DFT results

| Compound | Space group | System | Method | Result | expt. |
|---|---|---|---|---|---|
| tetragonal AlCu | P4/mmm | - | PET-OMat-S (machine-learned potential) | mean atomic volume 13.3 A^3/atom | AlCu (C2/m): volume = 14.03 Å³/atom (diffraction) |
| tetragonal ordered Hf0.5Zr0.5N(110) surface | P4/mmm | thickness t = 6.8 Å | PBEsol | near-Fermi-level density of states (DOS, window half-width ≈ 0.2 eV) 0.360 states/eV per atom | - |